r²SCAN gives YZnSnH (space group P3m1) a calculated band gap of 0.1 eV. HSE06 gives InRhF6 (space group R-3) a calculated band gap of 4.1 eV. GW (G0W0@r2SCAN) gives ordered Mg0.25Cd0.75Se (space group P-43m) (start: r²SCAN) a calculated band gap of 2.4 eV. DD-r2SCANH with spin-orbit coupling gives 2H epsilon-GaSe a calculated band gap of 2.2 eV. In the lab, it shows a band gap of 2.01 eV (hexagonal layered, 300 K, photoluminescence). GW (G0W0@r2SCAN) predicts that CsNaSe (space group P4/nmm) (start: r²SCAN) has a calculated band gap of 4.0 eV. evGW0 predicts that TlLaTe2 (space group R-3m) has a calculated band gap of 1.6 eV. HSE06+D3 gives MoTeS (space group P6_3mc) a calculated band gap of 0.7 eV. r²SCAN gives Ti3PdO (space group Pm-3m) a calculated band gap of 0.0 eV.